Simulation summary

Meep, on r2SCAN+D4 run on SiAs4Se4 (P-3m1) finished: wire-grid polarizer extinction ratio at 193 nm = 10.9 dB, wire grid polarizer transmission (193 nm) = 25 %
DFT-r2SCAN run on CaGe4O9(10-10) surface (P321) (remark: perhaps lowered by a distortion) finished: specific surface energy = 1.00 J m-2
r2SCAN+rVV10 run on Bi3OTe3 (P63/m) finished: density ρ = 7.48 g/cm^3, energy relative to competing phases = 133 meV per atom, cohesion energy = 2.94 eV/atom, DOS at the Fermi level = 0.17 per eV per atom
DFT-r2SCAN run on VNiP(100) surface (Pnma) finished: specific surface energy = 2.16 J m-2
DFT-HSE06 run on Bi2CdO4 (I41/amd) finished: computed VBM–CBM gap = 4.22 eV
r2SCAN+rVV10 run on SrRhAl4 (Pmma) finished: width of the photon-energy interval showing hyperbolic behaviour = 0.00 eV, chroma √(a*² + b*²) = 2, CIE L* = 79, CIELAB red–green component = 1, b* = -1, lowest plasma energy ħω_p over all polarisations = 3.26 eV
DFT-r2SCAN run on α-ThSi2-type LaGe2 (I41/amd) finished: density ρ = 6.52 g/cm^3, energy relative to competing phases = 16 meV per atom, cohesion energy = 4.64 eV/atom, DOS at the Fermi level = 0.39 per eV per atom [observed: density 7.059 g/cm³ (α-ThSi2 type, pycnometric)]
DFT-r2SCAN run on RbGe (I41/acd) finished: lattice thermal conductivity κ_a at 300 K from r2SCAN BTE calculations = 0.40 W/mK, κ_L along b at 300 K (r2SCAN, phonon BTE) = 0.40 W/mK, lattice thermal conductivity κ_L in the c direction at 300 K from the phonon BTE with the r2SCAN functional = 0.35 W/mK, Λ_50 at 300 K (phonon BTE, r2SCAN) = 10.0 nm, Tr(κ_L)/3 of the isotopically pure material at 300 K (BTE, r2SCAN functional) = 0.38 W/mK, r2SCAN BTE 4ph share of heat-carrying phonon scattering at T = 300 K = 11.3 %
r2SCAN with independent particles and r2SCANh's gap, at 589 nm run on ZnAlSbTe (R3m), gap: own, wavelength: 589, thickness: 500 finished: real part of the refractive index at 589 nm (provided the direct gap exceeds the photon energy) = 3.245, birefringence Δn at 589 nm for a photon energy below the direct gap = 0.053
DFT-r2SCAN run on Ba2PdGa7 (P-4m2) finished: formation enthalpy = -0.54 eV/atom
r2SCAN+rVV10 run on rock-salt NaBr finished: modulus of rigidity = 15 GPa, tensile modulus = 36 GPa [observed: shear modulus 11 GPa (cubic, polycrystal, 293 K), Young's modulus 29 GPa]
DFT-r2SCAN run on CaZnSi2O6 clinopyroxene (remark: without LO-TO splitting) finished: highest phonon wavenumber at q = 0 (without LO–TO splitting) = 1050 1/cm
DFT-PBEsol run on Sr2Rh12Sn7 (P-6), wavelength: 633, thickness: 10 finished: lowest plasma energy ħω_p over all polarisations = 1.43 eV, intermediate principal plasma energy normalized to the largest = 0.60, reflectance at 633 nm = 59 %, plasmonic quality factor −ε_1/ε_2 at 633 nm = 0.27, CIE L* = 80, CIELAB red–green component = 0.00
Meep, on r2SCAN+D4 with the gap of HSE06 run on Bi2TeS5 (Cmcm) finished: wire-grid polarizer extinction ratio at 365 nm = 31.4 dB, wire grid polarizer transmission (365 nm) = 65 %
DFT-r2SCAN run on Ba3MgRe2O9 (P-3m1), (0001) surface (remark: may be polar) finished: specific surface energy = 1.36 J m-2
DFT-r2SCAN run on LiGdCuTe4(101) surface (Pmm2) finished: specific surface energy = 0.11 J m-2
r2SCAN+rVV10 run on CsLa3Te4 (P63/mmc) finished: average volume per atom = 38.0 Å³/atom
r2SCAN+rVV10 run on Gd2ReC2 (Pnma) finished: density ρ = 10.33 g/cm^3, energy relative to competing phases = -81 meV per atom, cohesion energy = 6.84 eV/atom, DOS at the Fermi level = 0.19 per eV per atom
Meep, on r2SCAN+rVV10 run on AcHg2In (Cmcm) finished: wire-grid polarizer extinction ratio at 365 nm = 23.2 dB, wire grid polarizer transmission (365 nm) = 66 %
DFT-r2SCAN run on Cu2InAlO4 (P-3m1) finished: density ρ = 5.88 g/cm^3, energy relative to competing phases = 122 meV per atom, cohesion energy = 4.83 eV/atom
MPB, on r2SCAN with the gap of HSE06 run on BiTa3O9 (P21/m) finished: minimum pitch between two waveguides at 450 nm = 567 nm
r2SCAN+rVV10 run on TlEr3Te2 (C2/m) finished: modulus of rigidity = 34 GPa, tensile modulus = 87 GPa
DFT-r2SCAN run on hexagonal CaAl2O4 finished: average volume per atom = 12.8 Å³/atom [observed: CaAl2O4 (P21/c): volume 12.76 Å³/atom (diffraction)]
DFT-r2SCAN run on ZrOTe (P4/nmm) finished: r2SCAN-calculated ε_inf = 10.60
DFT-r2SCAN run on Rb2NaBiF6 (Fm-3m) finished: computed VBM–CBM gap = 5.53 eV
r2SCAN+rVV10 run on MnFeSn4 (I422) finished: net magnetic moment μ = 0.00 μB/atom
Boltzmann equation in the hybrid HSE06 run on stannite CuZn2GaSe4 finished: relative coherence contribution to the lattice thermal conductivity at 300 K (BTE, HSE06) = 2.00 %, κ_L,max/κ_L,min at 300 K (HSE06, BTE) = 1.13, lattice thermal conductivity along the least conductive direction at 300 K (BTE, HSE06) = 8.15 W/mK, mode-averaged relative phonon linewidth ⟨Γ/ω⟩ (HSE06 + BTE, 300 K) = 1.40 %, orientationally averaged κ_ph at T = 300 K from the BTE with HSE06 force constants = 8.50 W/mK, directionally averaged HSE06 κ_L at 300 K with 20 nm grains = 2.03 W/mK
DFT-r2SCAN run on orthorhombic MgSiO3 perovskite finished: formation enthalpy = -2.87 eV/atom [observed: formation enthalpy -1450 kJ/mol (perovskite, 298 K)]
DFT-PBEsol run on Cs8NaAu6 (R-3) finished: net magnetic moment μ = 0.00 μB/atom
r2SCAN+rVV10 run on Ag2ZnGeS4 (I-42m) finished: modulus of rigidity = 20 GPa, tensile modulus = 54 GPa
r2SCAN+rVV10 run on BaAs2P (C2/m) finished: incompressibility = 44 GPa
r2SCAN+D4 run on 1T-SiTe2 (P-3m1) finished: modulus of rigidity = 11 GPa, tensile modulus = 30 GPa